Simulation summary

* Ca4BiI5 in I4/mmm: PET-OMAD-S+D3(BJ) (machine-learned potential) formation energy per atom -1.6 eV per atom
* W3VSe8 in P3m1: r2SCAN DOS within ~0.4 eV of E_F 0.126 states/eV per atom, spin polarisation of the electronic states near the Fermi level -23.80 %, highest spin magnetic moment among all atomic sites 0.990 Bohr magnetons
* CdSiBi2 in I-42d: PET-OMAD-S+D3(BJ) (machine-learned potential) (remark: without LO-TO splitting) highest-frequency Γ mode without LO–TO splitting 301 cm-1
* B2AlSb3 in I-4m2: PET-OMat-S (machine-learned potential) Voigt–Reuss–Hill shear modulus 32.91 GPa, Young's modulus (Voigt–Reuss–Hill average) 85.87 GPa, elastic constant C11 130.2 GPa, elastic constant C12 32.34 GPa, elastic constant C13 53.57 GPa, elastic constant C33 120.2 GPa
* PtPdNi2Si4 in Pm: LDA volume 13 Å³ per atom
* defect chalcopyrite CdGa2Te4 in I-4: AM05 formation energy per atom -0.3 eV per atom
* Sn3As4 in P6_3/m: r2SCAN DOS within ~0.4 eV of E_F 0.276 states/eV per atom
* GaP in R-3m: HSEsol theoretical energy gap 1.4 eV [experimental value: GaP (zincblende, F-43m): band gap = 2.25 eV (300 K)]
* MoSe2, sheet, +1.2% uniaxial strain in its plane, at right angles to a shortest lattice vector: HSE03 theoretical min. direct gap 1.836 eV
* Ga8P7Sb in Cm, uniaxial strain ε = +4.5% along [010]: PBE (remark: doubtful: the gap is so narrow that the bands may be inverted) effective mass of electrons 0.16 mₑ
* CuInBr2I2 in P2/m: MACE-MPA-0+D3(BJ) (machine-learned potential) volume 30 Å³ per atom
* AgCuGa2Se4 in I-4, ε_biax = +2% in the (001) plane: PBEsol a-axis length 5.854 angstrom, c-axis lattice parameter 10.90 angstrom, mass density 5.572 g/cm^3, average nearest-neighbor distance 2.451 angstrom, shortest Ga–neighbor distance in the first coordination shell 2.442 angstrom, d_max from Ga to its first coordination shell 2.461 angstrom
* AgMn4O8 in R-3m, uniaxial strain ε = +1.6% along [11-20]: PBEsol volume 12 Å³ per atom
* Ga2Al2PN3 in Fmm2: MACE-MPA-0 (machine-learned potential) volume 13 Å³ per atom
* SiGe in P3m1: Tersoff (force field) volume 21 Å³ per atom
* InVCSn in P3m1, at 1 GPa: PBE a-axis length 3.449 angstrom, c-axis lattice parameter 7.624 angstrom, mass density 6.269 g/cm^3, average nearest-neighbor distance 2.153 angstrom, shortest Sn–neighbor distance in the first coordination shell 2.870 angstrom, d_max from Sn to its first coordination shell 2.881 angstrom
* AlBN2 in P3m1: r2SCAN a-axis length 2.841 angstrom, c-axis lattice parameter 18.68 angstrom, mass density 3.348 g/cm^3, average nearest-neighbor distance 1.664 angstrom, shortest N–neighbor distance in the first coordination shell 1.517 angstrom, d_max from N to its first coordination shell 1.887 angstrom
* Mg2Cl3Br in P3m1: PBE+D3(BJ) volume 23 Å³ per atom
* B1 NaF, ε_biax = +2% in the (001) plane, all other strains zero: MACE-MPA-0 (machine-learned potential) strain-induced change in total energy 3.099 meV atom⁻¹, average in-plane stress (tensile positive) 1.788 GPa
* HfVMn in Imma, +1% uniaxial strain along [001]: PBE d_max from Hf to its first coordination shell 3.099 angstrom, mean lateral strain ε_lat -0.356 %
* YScBN3 in Imm2: WC effective mass of electrons 0.45 mₑ
* TaMoC2 in P-3m1: r2SCAN (remark: without LO-TO splitting) highest-frequency Γ mode without LO–TO splitting 649 cm-1
* Sn3Ge3Si2 in Pmm2, +1% uniaxial strain along [010]: PBE0 theoretical energy gap 0.0 eV
* YSiGeNbO8 in I-4m2: SevenNet-l3i5 (machine-learned potential) elastic constant C44 76.57 GPa, Poisson's ratio (Voigt–Reuss–Hill average) 0.318, longitudinal sound velocity v_l (polycrystalline) 7.948 km s⁻¹, transverse elastic wave velocity in the polycrystal 4.108 km s⁻¹, Debye temperature (elastic) 600.2 K
* Bi2Se3, sheet: PBE ionization potential (IP) 5.7 eV
* GaSe in P6_3/mmc, ε_biax = +3% in the (11-20) plane: PET-OMAD-S (machine-learned potential) strain-induced change in total energy 12.34 meV atom⁻¹, average in-plane stress (tensile positive) 3.180 GPa
* MgGePBi in R3m, uniaxial strain ε = +0.8% along [1-100]: PBE+D3(BJ) (remark: doubtful) DOS within ~0.2 eV of E_F 0.374 states/eV per atom
* Pb2SeTe in P2_1/m: HSE06 theoretical min. direct gap 0.998 eV [experimental value: PbSe0.5Te0.5 (alloy, Fm-3m): band gap = 0.3 eV (300 K, optical gap)]
* AuAg2Cd in Fm-3m: PBEsol DOS within ~0.2 eV of E_F 0.277 states/eV per atom, mean magnitude of the group velocity on the Fermi surface 13.58 10⁵ m/s
* GaSBr in Pmmn, uniaxial strain ε = -3.6% along [010]: PBE+D3(BJ) (remark: doubtful) static relative permittivity 18
* CaInAs in P3m1: PBE compression modulus 36 GPa
* HfCu in R-3m: PET-OMAD-S (machine-learned potential) (remark: without LO-TO splitting) highest-frequency Γ mode without LO–TO splitting 192 cm-1